Calculated properties

* Sr2La2O2Te3 [C2/m, No. 12]: HISS theoretical energy gap 1.90 eV
* tetracobalt nitride (Co4N) [Pm-3m, No. 221], biaxially strained by +0.8% in the (001) plane: r²SCAN+rVV10 volume 10.2 Å³/atom
* SrPt3Ag2 [P6/mmm, No. 191]: DFT (PBEsol) formation energy -0.39 eV/atom
* Rh5Pb3 [Cmmm, No. 65]: HSE06 hybrid DFT lowest zone-centre optic mode frequency (negative when imaginary) 71.51 cm^-1
* BaYPd2Ga2 [P-3m1, No. 164]: DFT (PBEsol) lowest zone-centre optic mode frequency (negative when imaginary) 55.10 cm^-1, basal-plane ρe-ph at 300 K 32.19 μΩ-cm, c-axis ρe-ph at 300 K 82.48 μΩ-cm, EPC constant λ 0.569, electron mean free path (EMFP) at 300 K 3.808 nm
* monoclinic gallium(III) selenide: HSE06 hybrid DFT theoretical smallest valence-to-conduction band gap at the same k-point 1.958 eV; vs lab value: band gap = 1.98 eV (β, 300 K, electrical)
* zinc-blende aluminum arsenide [F-43m, No. 216], P = 1.5 GPa: GFN1-xTB (tight binding) volume 21.3 Å³/atom; vs lab value: AlAs (F-43m) at ambient pressure: volume = 22.67 Å³/atom (diffraction)
* ordered Cd0.2Hg0.8Se [I-4, No. 82]: DFT (PBEsol) lowest zone-centre optic mode frequency (negative when imaginary) 24.30 cm^-1, mean κ_lat (T = 300 K) 0.939 W/(m K), κ_lat ⊥ c at 300 K 0.965 W/(m K), κL,c(300 K) 0.886 W/(m K), isotopically pure lattice thermal conductivity κ_pure at 300 K, averaged over x, y and z 0.941 W/(m K)
* BaPdAs [P-6m2, No. 187]: r²SCAN-L formation energy -1.02 eV/atom
* ZrTiClF5 [I4mm, No. 107]: SevenNet-l3i5 (machine-learned potential) (remark: not the ground state) volume 18.9 Å³/atom
* ordered Cd0.8Hg0.2Se0.2Te0.8 [I-4, No. 82], +2.4% uniaxial deformation along [110], cell otherwise fixed: r2SCAN meta-GGA (remark: without LO-TO splitting) highest optical phonon frequency at Γ 164 cm^-1
* CaB2GeO6 [R-3]: vdW-DF2 (remark: without LO-TO splitting) highest optical phonon frequency at Γ 1137 cm^-1
* CaInLaGa [F-43m, No. 216]: PBEsol+D3 formation energy -0.53 eV/atom
* Pd4AuSn [C2/m]: r²SCAN+SOC electronic density of states near the Fermi level (within about 0.2 eV) 0.388 states/eV per atom
* LiYTe2 [R3m, No. 160]: r²SCAN+D3(BJ) (remark: without LO-TO splitting) highest optical phonon frequency at Γ 289 cm^-1
* BaNiAs2 [Cmcm]: HSE06 hybrid DFT theoretical energy gap 0.00 eV